Simulation summary

crystal  symmetry  system  experiment  method  remark  result
rubidium potassium platinum iodide RbKPtI6  F-43m, #216  +1.5% uniaxial strain along [111]  -  rSCAN  -  calculated VBM–CBM gap 0.43 eV
Cd4Zn2S5Te  P3m1  at 0.5 GPa  -  Stillinger-Weber (force field)  -  average volume per atom 24.3 Å^3/atom
Ta5Nb  P2/m  +0.5% biaxial strain in the (001) plane  -  SevenNet-0 (machine-learned potential)  -  average volume per atom 18.3 Å^3/atom
W4BS  I-4m2, #119  -  -  PET-MAD-S 1.6 (machine-learned potential)  -  average volume per atom 14.1 Å^3/atom
V2SiGe3  Amm2  -  -  PET-OMat-S (machine-learned potential)  -  lowest zone-center optical phonon frequency (negative if imaginary) 134.0 cm⁻¹
TaMoCo4  P-6m2  -  -  r2SCAN  -  density of states within about 0.4 eV of the Fermi energy 1.410 states/eV per atom
zinc titanium oxide ZnTiO3  Pna21, #33  -  ZnTiO3 (R-3): band gap = 3.1 eV  PBE  -  calculated smallest direct gap 2.838 eV
gold bromide AuBr  F-43m, #216  -  -  PBE+D3  doubtful: the cell is unstable against strain in DFT  single-crystal elastic constant C11 39.37 GPa; single-crystal elastic constant C12 42.79 GPa; single-crystal elastic constant C44 -92.32 GPa
titanium tungsten oxide TiWO5  I4mm, #107  at 20 GPa  -  HSE06  -  calculated VBM–CBM gap 2.42 eV
lithium niobium oxide LiNbO3  C2/m, #12  -  -  PBEsol  doubtful: it includes the strain energy of another functional's geometry  energy per atom referenced to the R-3c structure 20.88 meV atom⁻¹
hafnium niobium oxide Hf3NbO8  Pm-3m, #221  -1.5% biaxial strain in the (001) plane  -  r2SCAN  -  average volume per atom 10.3 Å^3/atom
molybdenum rhenium sulfide Mo3ReS8  Pm, #6  +0.8% biaxial strain in the (001) plane  -  PBE+D3(BJ)  -  unit-cell parameter a 5.507 Å; b lattice parameter 3.163 Å; unit-cell parameter c 12.06 Å; ρ 5.844 g cm⁻³; mean NN distance 2.394 Å; minimum first-shell distance around Mo 2.399 Å
BP  P-6m2  -  -  SevenNet-l3i5 (machine-learned potential)  doubtful: it relaxed to a cell whose proportions differ from the given one's by over 8%  ΔE relative to the WZ phase 1443 meV atom⁻¹
NiAuSn8  C222  +3% biaxial strain in the (001) plane  -  PBEsol  doubtful  E_strained − E_unstrained 15.15 meV atom⁻¹
HfTiZr2Se8  C222  -  -  r2SCAN+rVV10  -  density of states within about 0.4 eV of the Fermi energy 0.151 states/eV per atom
InBAl2N4  Pm, #6  -  -  PBE  -  formation enthalpy -0.65 eV per atom
lanthanum scandium aluminum oxide La2ScAlO6  P4/mmm, #123  -  -  TPSS  -  calculated VBM–CBM gap 3.02 eV
lanthanum iron thallium oxide LaFeTlO4  Cmme, #67  -  -  PBE+U  -  magnetic moment 0.00 μ_B/atom
Sn3GeO8  P2, #3  +1% uniaxial strain along [010]  -  PBEsol  -  maximum distance from O to its first-shell neighbors 2.164 Å; mean transverse normal strain -0.310 %
sodium mercury arsenide Na4HgAs2  R-3m, #166  on the lattice of Na4HgP2  -  WC  -  calculated smallest direct gap 0.918 eV
wurtzite SiGe  -  -2% uniaxial strain along [1-100]  Si0.5Ge0.5 (diamond-type random alloy, Fd-3m): highest zone-centre phonon = 490 cm⁻¹ (film, 300 K, Raman scattering)  r2SCAN  without LO-TO splitting  maximum zone-center phonon frequency (no LO-TO splitting) 421 cm⁻¹
indium gallium phosphide InGaP2  P3m1, #156  +3% biaxial strain in the (0001) plane  -  vdW-DF  -  E_strained − E_unstrained 17.20 meV atom⁻¹; mean biaxial stress (tension positive) 3.423 GPa
I2O5  P21/c, #14  +3% biaxial strain in the (010) plane  -  PBEsol  -  average electron effective mass 0.82 m_e
hexagonal BN  -  +1.5% biaxial strain in the (0001) plane  unstrained BN (hexagonal, P63/mmc): band gap = 6.0 eV  non-SCC DFTB+LJ (tight binding)  -  calculated VBM–CBM gap 3.37 eV
gallium aluminum nitride GaAlN2  Pmn21, #31  at 6 GPa  -  PBE  -  average volume per atom 11.1 Å^3/atom
tungsten molybdenum oxide WMoO4  P-6m2, #187  -2% biaxial strain in the (0001) plane  -  LDA  -  average electron effective mass 0.62 m_e
magnesium indium aluminum oxide Mg2InAlO5  P63/mmc, #194  -  -  r2SCAN  -  formation enthalpy -2.72 eV per atom
anatase TiO2  I41/amd  -  a = 3.782, c = 9.502 Å (anatase, single crystal, diffraction), density = 3.9 g/cm³ (anatase, specific gravity)  PBE  -  unit-cell parameter a 3.803 Å; unit-cell parameter c 9.713 Å; ρ 3.777 g cm⁻³; mean NN distance 1.948 Å
indium silver oxide InAgO  F-43m, #216  on the lattice of NaAgO  -  PBE  -  mean NN distance 2.467 Å; average nearest-neighbor distance at the 4-coordinate In site 2.467 Å
vanadium nitride VN  Fm-3m, #225  on the lattice of NbN  -  LDA  -  magnetic moment 0.40 μ_B/atom
Ge2Bi2Te  -  2D sheet  -  MACE-MPA-0 (machine-learned potential)  -  formation enthalpy 0.26 eV per atom
rock-salt SrS  Fm-3m, #225  at 3 GPa  -  PBE+D3  -  average electron effective mass 0.43 m_e